Calculations on Sc5Sn3 (P63/mcm, no. 193) with PBE+D3 yield a lattice constant a of 8.355 Å and a lattice constant c of 5.992 Å. When it is measured, a = 8.35, c = 6.055 Å (diffraction).
Calculations on Mo5Ge3 (P63/mcm, no. 193) with RPBE yield a lattice constant a of 7.490 Å and a lattice constant c of 5.169 Å.
Calculations on orthorhombic BaBr2 (Pnma, no. 62) with MS2 yield a lattice constant a of 8.293 Å, a lattice constant b of 4.990 Å and a lattice constant c of 9.956 Å. As measured, BaBr2 (Pnma) has a = 8.276, b = 4.956, c = 9.919 Å (diffraction, on the paper's own axes).
Calculations on C14 ScMn2 (P63/mmc, no. 194) with BLYP yield a lattice constant a of 4.918 Å and a lattice constant c of 8.275 Å. Experimentally, it has a = 5.032, c = 8.253 Å (powder).
Calculations on trirutile NiTa2O6 with BEEF-vdW yield a lattice constant a of 4.793 Å and a lattice constant c of 9.170 Å. As measured, NiTa2O6 (P42/mnm) has a = 4.7, c = 9.1 Å (trirutile).
Calculations on PbBiO2Cl (Cmcm) with HSEsol yield a lattice constant a of 5.579 Å, a lattice constant b of 12.280 Å and a lattice constant c of 5.523 Å. Measurements on it find a = 5.627, b = 12.425, c = 5.575 Å (diffraction, on the paper's own axes).
Calculations on A15 Nb3Ge (Pm-3n) with vdW-DF-cx yield a lattice constant a of 5.111 Å. In experiments on it, a = 5.174 Å (A15).
With r²SCAN+rVV10, we obtain for CeRhIn5 (P4/mmm, no. 123) a lattice constant a of 4.660 Å and a lattice constant c of 7.491 Å. In the lab, CeRhIn5 (P4/mmm) shows a = 4.653, c = 7.538 Å (tetragonal HoCoGa5 type, single crystal, powder x-ray diffraction).